Simulation summary

ScLiF4 (R-3m); PET-MAD-S 1.6+D3(BJ) (machine-learned potential); energy of formation: -3.8 eV per atom
MnZn3 (Cmmm); PET-OMat-S (machine-learned potential) (remark: not the ground state); energy of formation: 0.0 eV per atom
14H-SiC; PBE; calculated band gap: 1.8 eV [experiment: SiC (2H, P63mc): band gap = 3.3 eV (298 K, indirect, approximate)]
cubic perovskite SrNbO3 (Pm-3m); rSCAN; volume: 13 Å³ per atom [experiment: SrNbO3 (Pnma): volume = 13.07 Å³/atom (diffraction)]
ordered Ge0.375Si0.625 (C2/c); PBE (remark: doubtful); mean electron mass: 0.26 electron masses
rhombohedral LiNbO3 (R3c), -1.6% uniaxial strain along [0001]; PBEsol; mean transverse strain: 0.444 %
Co4HfZrSi4 (Cmmm), +6.75% shear strain between [001] and [100]; PBEsol; density of states within about 0.2 eV of the Fermi level: 0.540 states/eV per atom; energy relative to the unstrained cell: 17.69 meV/atom; shear stress: 6.331 GPa
Hf2Zr2CN2 (R3m), +0.75% biaxial strain in the (0001) plane; SevenNet-l3i5 (machine-learned potential); volume: 14 Å³ per atom
HfGeTi2O8 (Pmm2), +1.5% shear strain between [010] and [001]; r2SCAN0; calculated band gap: 5.0 eV
BaMgSi (P4/nmm); r2SCAN; density of states within about 0.2 eV of the Fermi level: 0.094 states/eV per atom; shear modulus (Hill average): 25.85 GPa; Young's modulus (Hill average): 62.81 GPa; elastic constant C11: 83.24 GPa; elastic constant C12: 10.35 GPa; elastic constant C13: 22.90 GPa
WSSe, sheet; r2SCAN; calculated smallest direct gap: 1.758 eV
Mn6InSb (P-6m2), spins alternating (0001) planes; PW91; net moment: 0.0 μB per atom
CdHgZn6S8 (P3m1), +4.5% shear strain between [11-20] and [1-100]; HSE06@PBE; calculated band gap: 1.8 eV
InGa3AlP5 (R3m), +1.5% biaxial strain in the (0001) plane; GFN1-xTB (tight binding); energy relative to the unstrained cell: 4.503 meV/atom; mean in-plane stress, positive in tension: 2.064 GPa
In5Sb4Bi (R3m); PBEsol; volume: 35 Å³ per atom
ordered Ge0.5Sn2.5N4 (I-4); PBEsol; calculated smallest direct gap: 0.301 eV
BaSrTi2O6 (Fm-3m); revPBE; calculated band gap: 1.8 eV [experiment: Ba0.5Sr0.5TiO3 (alloy, Pm-3m): optical gap = 3.05 eV (film, spin-coated at 5500 rpm on Si(100), annealed 850 C, reflectance Tauc plot)]
AlGaB2N4 (Amm2); PBEsol (remark: without LO-TO splitting); top optical phonon: 940 cm⁻¹
PbSe (P6_3/mmc); GFN1-xTB (tight binding); bulk modulus: 93 GPa [experiment: PbSe (cubic, Fm-3m): bulk modulus = 47.7 GPa (from single-crystal elastic constants)]
SrMn9Ge2 (I4_1/amd); PBE; net moment: 0.9 μB per atom
Mn2FeNi (P4mm), +3% uniaxial strain along [100]; SevenNet-l3i5 (machine-learned potential); energy relative to the unstrained cell: 7.064 meV/atom; uniaxial stress, positive in tension: 6.322 GPa
Na2ZnMnF7 (Imma); PBE+U; largest spin moment on one atom: 3.830 μB
Mn2Rh3Au3 (P-4m2); MACE-MPA-0 (machine-learned potential); bulk modulus: 161 GPa
Si5Ge7 (Cm); PBEsol; mean distance from the Si site to its 4 nearest neighbours: 2.385 Å
AuSe (P6_3mc); PBE+D3(BJ); density of states within about 0.2 eV of the Fermi level: 0.716 states/eV per atom; energy relative to the C2/m (form 1) structure: 234.4 meV/atom
Mg5Zn2O7 (C2/m); rigid-ion Morse (force field); shear modulus (Hill average): 104.0 GPa; Young's modulus (Hill average): 260.1 GPa; Poisson's ratio (Hill average): 0.251; longitudinal speed of sound in a polycrystal: 8.242 km/s; transverse speed of sound in a polycrystal: 4.754 km/s; elastic Debye temperature: 744.9 K
InMnO3 (P6_3/mmc), no spin; PBE; density of states within about 0.2 eV of the Fermi level: 0.898 states/eV per atom
MgSnO3 (R3m); rigid-ion Morse (force field); volume: 13 Å³ per atom
SrMn2P2 (P-3m1); LDA; net moment: 0.5 μB per atom
barium monoferrite (BaFe2S4) (I4/m), -2% uniaxial strain along [100]; PBE; lattice constant c: 5.218 Å; density: 4.019 g/cm³; mean distance to the nearest neighbour: 2.358 Å; shortest distance from S to its first shell of neighbours: 2.201 Å; longest distance from S to its first shell of neighbours: 2.205 Å; mean transverse strain: 0.705 % [experiment: unstrained BaFe2S4 (β, I4/m): a = 7.678, c = 5.292 Å]
CrB-type NiB; r2SCAN+rVV10; volume: 8 Å³ per atom [experiment: volume = 8.02 Å³/atom (diffraction)]
AuMnAs (P4/nmm); r2SCAN+rVV10 (remark: not the ground state); net moment: 0.0 μB per atom